Crystal & Symmetry & System & Theory & Remark & Result & measured \\
\hline
antimony trisulfide & - & 2D form, uniaxial strain εxx = +0.8%, x ∥ shortest lattice vector & SCAN & - & ionization potential 6.1 eV & - \\
SrPbTi2O6 & P4/mmm & - & WC & - & calculated band gap 1.9 eV & Pb0.5Sr0.5TiO3 (alloy): optical gap = 3.55 eV (film) \\
ordered Mg0.5Zn0.5O & R-3m & +2.25% (0001) biaxial strain & DFT (PBEsol) & - & calculated band gap 1.9 eV & Mg0.5Zn0.5O (alloy): band gap = 4.5 eV (film) \\
Nb8CN7 & C2/m & uniaxially strained by -0.5% along [100] & PET-OMAD-S (machine-learned potential) & - & energy relative to the unstrained cell 0.337 meV/atom; uniaxial stress, positive in tension -2.062 GPa & - \\
ruthenium monosilicide & F-43m & - & HSE06@PBE & - & calculated band gap 0.4 eV & RuSi (P213): band gap = 0.31 eV (activated resistivity) \\
Ag3Cu5O4 & Cm & +1.5% (001) biaxial strain & DFT (PBEsol) & - & lattice constant a 6.377 Å; lattice constant b 6.065 Å; lattice constant c 8.937 Å; density 6.887 g/cm³; mean distance to the nearest neighbour 1.887 Å; shortest distance from Ag to its first shell of neighbours 2.073 Å & - \\
rubidium fluorosulfite & P2_1/m & +2% (001) biaxial strain & HSE06@PBE & - & calculated band gap 5.8 eV & - \\
Cd3SeTe2 & I-4m2 & -0.8% biaxial strain in the (001) plane & DFT (PBEsol) & - & volume 32 Å³ per atom & - \\
Heusler Ru2MnSn & - & - & DFT (PBEsol) & not the ground state & bulk modulus 223 GPa & - \\
K6ZnSe4 & P6_3mc & P = 1 GPa & r2SCAN meta-GGA & - & change in volume -4.147 % & - \\
chromium(III) oxychloride & - & 2D form, +1.6% equibiaxial in-plane strain & LDA (VWN) & - & net magnetic moment 1.0 μB per atom & - \\
zirconium molybdate & - & 2D form & HSE06@PBE & - & calculated band gap 5.1 eV & - \\